First-principles data

Calculations on CuIr in P4/nmm with LDA (remark: without LO-TO splitting) yield a highest zone-center phonon of 258 cm⁻¹.
With PET-OMAD-S (machine-learned potential), we obtain for AlNaSi in P4/nmm (remark: without LO-TO splitting) a highest zone-center phonon of 393 cm⁻¹.
With PET-OMat-S (machine-learned potential), we obtain for Ge$_7$C$_9$ in P3m1 (remark: without LO-TO splitting) a highest zone-center phonon of 934 cm⁻¹.
Calculations on Ti$_2$S$_4$Br$_3$Cl in P1 with HSE06+D3(BJ) (remark: without LO-TO splitting) yield a highest zone-center phonon of 617 cm⁻¹.
Calculations on CaZrPbO5 in P-1 with PBEsol (remark: without LO-TO splitting) yield a highest zone-center phonon of 686 cm⁻¹.
Calculations on Hf2TaNbN4 in P3m1 with MACE-MPA-0 (machine-learned potential) (remark: without LO-TO splitting) yield a highest zone-center phonon of 624 cm⁻¹.
Calculations on PtPd$_2$Ta in P4/mmm (at the lattice parameters of VPd$_2$Pt) with MACE-MPA-0 (machine-learned potential) (remark: without LO-TO splitting) yield a highest zone-center phonon of 228 cm⁻¹.
Calculations on InNi$_2$PdSb in P3m1 (P = 5 GPa) with r2SCAN (remark: without LO-TO splitting) yield a highest zone-center phonon of 287 cm⁻¹.
With r2SCAN, we obtain for HgCd$_3$Sb$_4$As$_4$ in R3m ((0001)-plane biaxial strain: +3%) (remark: without LO-TO splitting) a highest zone-center phonon of 167 cm⁻¹.
Calculations on TaIn$_2$AsO$_8$ in Cmmm with r2SCAN+D3(BJ) (remark: without LO-TO splitting) yield a highest zone-center phonon of 839 cm⁻¹.
Calculations on silver aluminum oxide (AgAlO$_2$) in I$\bar{4}$2d with PBEsol (remark: without LO-TO splitting) yield a highest zone-center phonon of 811 cm⁻¹. When AgAlO2 (3-layer polytype, R-3m) is measured, the highest zone-centre phonon is 711 cm⁻¹ (powder, Raman).
With LDA, we obtain for GeSi$_2$C$_2$Sn in P3m1 (remark: without LO-TO splitting) a highest zone-center phonon of 777 cm⁻¹.